Computed values

Hf4 O1 (No. 221); r2SCAN+rVV10; V/N: 18 Å³ per atom
La2AgAuIn4 (Amm2); DFT-PBEsol; V/N: 24 Å³ per atom
Au1 Mg1 P1 (No. 194), at 4 GPa; DFT-PBEsol; V/N: 17 Å³ per atom
Al1 B5 N4 Sb2 (No. 146); DFT-PBEsol; V/N: 11 Å³ per atom
Al1 Ni1 Pt1 Ru1 (No. 216); DFT-r2SCAN; V/N: 14 Å³ per atom
Ca2TeSe2 (I4/mmm); MACE-MPA-0 (machine-learned potential); V/N: 28 Å³ per atom
Ba1 Pd1 Zn3 (No. 221), at 2 GPa; DFT (LDA); V/N: 21 Å³ per atom
Co5 Y1 (No. 191); PET-OMat-S (machine-learned potential); V/N: 14 Å³ per atom; vs experiment: volume 13.88 Å³/atom (diffraction)
Ag1 Ni2 Sn6 (No. 12), +0.75% biaxial strain in the (001) plane; DFT-PBEsol; V/N: 21 Å³ per atom
Ni1 Ti7 (No. 229); BEEF-vdW; V/N: 16 Å³ per atom
Mo3 S1 Se7 W1 (No. 6); rev-vdW-DF2; V/N: 20 Å³ per atom
Mg3 S2 Se2 Zn1 (No. 156); MACE-MPA-0 (machine-learned potential); V/N: 24 Å³ per atom
TiPt3S3Te4Se (Cm); r2SCAN+D3(BJ); V/N: 23 Å³ per atom
Cd1 Mn1 Ni2 (No. 139); DFT (LDA); V/N: 12 Å³ per atom
BaBi2Al2O7 (R32), -2% uniaxial strain along [0001]; DFT-r2SCAN; V/N: 18 Å³ per atom
In3 N7 Sc4 (No. 139), I4/mmm order with 57% unlike pairs; PET-OMat-S+D3(BJ) (machine-learned potential); V/N: 12 Å³ per atom
Sr3Y4O9 (R3); DFT-r2SCAN; V/N: 16 Å³ per atom
Au3 Cd1 Mn1 (No. 11); DFT-PBEsol; V/N: 17 Å³ per atom
As1 P1 Sb2 Ta4 (No. 164); r2SCAN+SOC; V/N: 19 Å³ per atom
In1 Pd2 Te1 (No. 187); DFT-PBEsol; V/N: 20 Å³ per atom
B2 Ce1 Co3 (No. 191), +2% biaxial strain in the (0001) plane; GAM; V/N: 11 Å³ per atom; vs experiment: unstrained B2 Ce1 Co3 (P6/mmm): volume 11.23 Å³/atom (diffraction)
CuAgC4N6 (Amm2), +1% biaxial strain in the (001) plane; DFT-PBEsol; V/N: 14 Å³ per atom
Fe1 Mn1 Pt1 Ti1 (No. 216), +1.5% biaxial strain in the (001) plane; DFT-r2SCAN (remark: doubtful); V/N: 14 Å³ per atom
RbLiPtF6 (P312); DFT-r2SCAN; V/N: 16 Å³ per atom
Cu1 Ge2 Ir4 Mn1 (No. 123); DFT-r2SCAN (remark: not the ground state); V/N: 14 Å³ per atom
Cd3 Pb1 Se2 Sn4 Te6 (No. 6); DFT-PBEsol; V/N: 29 Å³ per atom
C14H14Cl2CdN2O (No. 2); rVV10; V/N: 11 Å³ per atom; vs experiment: volume 11.64 Å³/atom (293 K, diffraction)
Mn1 Na1 Sb2 (No. 129); DFT-r2SCAN; V/N: 27 Å³ per atom
Co1 Hf5 Os4 (No. 123), +3% biaxial strain in the (001) plane; vdW-DF3-opt2; V/N: 17 Å³ per atom
C8H8O2Te2 (No. 2), +0.5% biaxial strain in the (001) plane; r2SCAN+D3(BJ)-ATM; V/N: 12 Å³ per atom
F2 O1 S1 (No. 14), at 1 GPa; rev-vdW-DF2; V/N: 15 Å³ per atom
Nb2 Ni1 Pt1 (No. 10); DFT-r2SCAN; V/N: 15 Å³ per atom